First-principles data

Ti$_2$Pt$_2$GeSi (P-4m2, #115)
functional: DFT-PBE
V/N: 17.5 Å^3/atom

GaPO4 (I-4)
functional: DFT-PBEsol
V/N: 15.1 Å^3/atom
experiment: GaPO4 (P3121): volume = 12.74 Å³/atom (293 K, diffraction)

Li$_4$Cu$_2$GeSb (P-4m2, #115), superlattice with a 2 + 2 repeat
functional: DFT-PBE
V/N: 14.6 Å^3/atom

TiTaN$_2$ (P-6m2, #187)
functional: DFT-PBE
V/N: 10.2 Å^3/atom